HSE06 hybrid DFT run on orthorhombic Mg5Po3Te2 (space group Cmc21) finished: calculated E_g^dir = 2.44 eV
r²SCAN+U run on triclinic CsCr2F6 (space group P-1) finished: calculated E_g^dir = 0.61 eV
HSE06 hybrid DFT run on tetragonal CuBS2 (space group I-42d) finished: calculated E_g^dir = 2.74 eV [experiment: optical gap 3.61 eV (at an unstated temperature, by diffuse reflectance, on a powder)]
HSE06 hybrid DFT run on tetragonal KCuZnTe2 (space group I-4m2) finished: calculated E_g^dir = 1.93 eV
HSE06 hybrid DFT run on triclinic Rb2Ag(CN)2 (space group P-1) finished: calculated E_g^dir = 2.76 eV
HSE06 hybrid DFT run on tetragonal PdPtBr8 (space group I-4) finished: calculated E_g^dir = 1.46 eV
r2SCAN meta-GGA run on orthorhombic KMgBr3 (space group Pnma) finished: calculated E_g^dir = 4.71 eV
HSE06 hybrid DFT run on V2O5 (space group C2/m) finished: calculated E_g^dir = 3.97 eV [experiment: V2O5 (Pmmn): smallest direct gap 2.3 eV (powder, diffuse reflectance)]
HSE06 hybrid DFT run on triclinic Be3H4ClF (space group P1) finished: calculated E_g^dir = 6.88 eV, ρ = 1.33 g/cm^3, energy relative to the most stable decomposition products = 42 meV/atom
HSE06 hybrid DFT run on cubic K2AgLuCl6 (space group Fm-3m) finished: calculated E_g^dir = 5.49 eV, ρ = 3.21 g/cm^3, energy relative to the most stable decomposition products = 23 meV/atom
HSE06 hybrid DFT run on orthorhombic Li3LuF6 (space group Cmc21) finished: calculated E_g^dir = 8.79 eV
r2SCAN meta-GGA run on orthorhombic RaLaMn2O5 (space group Pmc21) finished: calculated E_g^dir = 1.06 eV
r²SCAN+rVV10 run on triclinic K2Si5S11 (space group P1) finished: calculated E_g^dir = 2.89 eV
HSE06 hybrid DFT run on monoclinic OsSbAs (space group P2/m) finished: calculated E_g^dir = 1.35 eV
HSE06 hybrid DFT run on rhombohedral ordered CaSe0.5S0.5 (space group R-3m) finished: calculated E_g^dir = 3.95 eV
HSE06 hybrid DFT run on SrNd2O4 (space group Pnma) (remark: 4f levels left out) finished: calculated E_g^dir = 4.75 eV